1. triclinic Ti10ON in P-1, +1% uniaxial strain along [001]: PET-OMat-S (machine-learned potential) volume 15 Å³/atom
2. tetragonal Pt5CuP in P4/mmm, +2.4% uniaxial strain along [100]: BEEF-vdW volume 16 Å³/atom
3. tetragonal Pd2AgSb in P4/mmm: PET-OMat-S (machine-learned potential) (remark: doubtful: it relaxed to a cell whose proportions differ from the given one's by over 8%) volume 18 Å³/atom
4. rhombohedral Pb2CoTeO6 in R-3: PET-OMat-S (machine-learned potential) volume 13 Å³/atom [observed: Pb2CoTeO6 (Fm-3m): volume 12.82 Å³/atom (diffraction)]
5. orthorhombic TiMoNiAl5 in Pmm2: PET-OMat-S (machine-learned potential) volume 15 Å³/atom
6. monoclinic HfTa2W8 in C2/m, +1.5% uniaxial strain along [001]: HSEsol volume 16 Å³/atom
7. cubic BaTiO3 in Pm-3m, at 4 GPa: r2SCAN volume 13 Å³/atom [observed: BaTiO3 (Pm-3m) at ambient pressure: volume 13.61 Å³/atom (diffraction)]
8. monoclinic TeAsBr in C2/m: PET-OMat-S+D3(BJ) (machine-learned potential) volume 28 Å³/atom
9. hexagonal LaMgGa in P6_3/mmc: r2SCAN+D3(BJ) volume 25 Å³/atom [observed: LaMgGa (P-62m): volume 25.56 Å³/atom (diffraction)]
10. rhombohedral Bi2Sb2Se3 in R-3m: PET-OMAD-S+D3(BJ) (machine-learned potential) volume 27 Å³/atom
11. tetragonal Y2W in I4/mmm, at 8 GPa: r2SCAN volume 23 Å³/atom
12. tetragonal Sr2TaNbN2O4 in P4cc, at 5 GPa: HSE06 volume 13 Å³/atom